DFT results

BeZn₃Te₄ (space group Cm), under uniaxial strain of +2% in the [001] direction | PBE0@PBE | theoretical minimum direct energy gap: 3.038 eV
Na2CaNI (space group P4/mmm), -3% uniaxial strain along [100] | PBE0+D4 | theoretical minimum direct energy gap: 1.689 eV
InSbSTe₂, ultrathin sheet | DFT (LDA) | theoretical minimum direct energy gap: 0.830 eV
HfZrSi₂O₈ (space group C222) | RPBE | theoretical minimum direct energy gap: 3.711 eV
Si₃GeO₈ (space group C2), lattice fixed to that of SnSi₃O₈ | HSE06@PBE | theoretical minimum direct energy gap: 6.702 eV
AgGaSeS (space group I2₁2₁2₁) | DFT (r2SCAN) | theoretical minimum direct energy gap: 1.221 eV [experiment: AgGaSeS (alloy, I-42d): band gap = 2.33 eV (nanostructure, UV-vis absorption edge extrapolation)]
Mo4Se5Te3 (space group Pm), -0.5% biaxial strain in the (001) plane | hybrid DFT (HSE06) | theoretical minimum direct energy gap: 1.309 eV
Na₂PtO₆ (space group R3̄), at 3 GPa | HSE06@PBE | theoretical minimum direct energy gap: 3.374 eV
theta-Al₂O₃, +3% shear deformation between [010] and [100] | DFT-PBEsol | theoretical minimum direct energy gap: 4.979 eV [experiment: unstrained Al2O3 (sapphire, R-3c): band gap = 9.0 eV (300 K)]
Sr2ScTaO6 (space group C2/c) | PBE0 | theoretical minimum direct energy gap: 5.790 eV
GeHfO3 (space group Pm-3m) | HSE06@PBE | theoretical minimum direct energy gap: 3.036 eV
CaPbSn2O6 (space group P4/mmm) | DFT-PBE | theoretical minimum direct energy gap: 2.155 eV
MgHgTe₂ (space group R3m) | GW (G₀W₀@PBEsol) | theoretical minimum direct energy gap: 0.750 eV
pyrargyrite Ag3SbS3 (space group R3c), +1.2% biaxial strain in the (0001) plane | DFT (LDA) | theoretical minimum direct energy gap: 0.773 eV
Mg2SnGeO4 (space group Cm) | rev-vdW-DF2 | theoretical minimum direct energy gap: 1.864 eV
YScTa₂O₈ (space group Cm), lattice fixed to that of LaScTa₂O₈ | hybrid DFT (HSE06) | theoretical minimum direct energy gap: 5.428 eV
WMoSSe₃ (space group P3m1), -3% (0001) biaxial strain | DFT (LDA) | theoretical minimum direct energy gap: 1.462 eV
SiC (space group P3m1) | DFT-PBEsol | theoretical minimum direct energy gap: 2.764 eV [experiment: SiC (3C, F-43m): smallest direct gap = 5.8 eV (X5v-X1c critical point transition, assigned with band calculation, reflectivity)]
InGa₃Al₂N₆ (space group Cm), +2% (001) biaxial strain | DFT-PBEsol | theoretical minimum direct energy gap: 1.534 eV
YAlZrO5 (space group Amm2), at 6 GPa | DFT (LDA) | theoretical minimum direct energy gap: 3.551 eV
GeSb2S4 (space group R3m), +1.5% uniaxial strain along [11-20] | rev-vdW-DF2 | theoretical minimum direct energy gap: 0.221 eV
GaB₂N₃ (space group Imm2), +1.6% equibiaxial strain in (001), other strain components zero | GW (G₀W₀@PBEsol) | theoretical minimum direct energy gap: 4.504 eV
vacancy-ordered double perovskite Cs₂PtI₆ | HSE06@PBE | theoretical minimum direct energy gap: 1.300 eV [experiment: band gap = 1.3 eV (powder, experimental gap)]
RbCsAu6S4 (space group Cm) | rSCAN | theoretical minimum direct energy gap: 1.715 eV
Pb₂HfTiO₆ (space group P4mm) | hybrid DFT (HSE06) | theoretical minimum direct energy gap: 3.963 eV
Cd₅S₄Te (space group I4̄m2) | DFT (r2SCAN) | theoretical minimum direct energy gap: 0.999 eV [experiment: CdS0.8Te0.2 (alloy, wurtzite, P63mc): optical gap = 2.0 eV (film, direct allowed transition, optical transmission)]
CaTiO₃ (space group Pm3̄m) | hybrid DFT (HSE06) | theoretical minimum direct energy gap: 3.832 eV [experiment: CaTiO3 (orthorhombic perovskite, Pnma): smallest direct gap = 3.5 eV (Gamma-Gamma, approximate)]
Pb₂ZrTiO₆ (space group P4/mmm) | hybrid DFT (HSE06) | theoretical minimum direct energy gap: 3.319 eV
CaCl₂ (space group Fm3̄m), +3% equibiaxial strain in (001), other strain components zero | GLLB-SC | theoretical minimum direct energy gap: 8.434 eV [experiment: unstrained CaCl2 (Pnnm): band gap = 10.5 eV (single crystal, XPS and quantum yield)]
Cu₂CdTiTe₄ (space group I4̄2m) | GLLB-SC | theoretical minimum direct energy gap: 1.085 eV
SnGeO₄ (space group Cmmm), +1.5% shear deformation between [100] and [001] | HSE06@PBE | theoretical minimum direct energy gap: 2.773 eV
GaSbSe₃, ultrathin sheet | DFT-PBEsol | theoretical minimum direct energy gap: 1.129 eV